formula & space group & case & theory & atomic volume [Å³ per atom] & measured \\
\hline
Fe$_3$Co$_4$Ni$_5$ & Pmm2, No. 25 & +1% biaxial strain parallel to (001) & EAM (force field) & 11.2 & - \\
Au3Ag4Cu2Sn3 & P3m1 & - & PBEsol & 18.0 & - \\
Hf$_3$AlC & Cmcm, No. 63 & - & r2SCAN & 17.3 & - \\
cubic perovskite SmNiO$_3$ & - & initially P4/mmm & MACE-MPA-0 (machine-learned potential) & 11.1 & SmNiO3 (Pnma): volume 10.96 Å³/atom (diffraction) \\